1. NaKSe (space group F-43m), point defect P_Se, 1/8 substitution: r²SCAN (remark: doubtful) maximum local spin moment 0.621 μ_B
2. Al₃VO₆ (space group R3): PBEsol+U maximum local spin moment 1.883 μ_B
3. CrGaS2Br2 (space group Pmm2), sheet, 2 layers: r²SCAN maximum local spin moment 2.794 μ_B
4. CoCaSi₂O₆ pyroxene: GGA-PBEsol maximum local spin moment 2.604 μ_B; vs lab value: ordered moment 3.3 μB (for Co, neutron powder diffraction)